DFT results

Q: What does a Pourbaix diagram (r²SCAN, with tabulated energies of ions and oxides) give for K2Pd3Se4 (space group Fmmm)?
A: The maximum fraction of atoms other than O and H dissolved or released as gas at pH 1 between −0.7 and 0.7 V is 67 %, the V(O-containing solid products)/V(parent) at maximum ΔG_pbx over −0.7 to 0.7 V, pH 1 is 0.0 and the maximum aqueous decomposition free energy ΔG_pbx between −0.7 and 0.7 V at pH 1 is 0.50 eV per atom.

Task: estimate the a Pourbaix diagram (r²SCAN, with tabulated energies of ions and oxides) result for delafossite copper gallium oxide (space group R-3m).
Answer: maximum fraction of atoms other than O and H dissolved or released as gas at pH 1 between −0.7 and 0.7 V 100 %, V(O-containing solid products)/V(parent) at maximum ΔG_pbx over −0.7 to 0.7 V, pH 1 0.0 and maximum aqueous decomposition free energy ΔG_pbx between −0.7 and 0.7 V at pH 1 0.48 eV per atom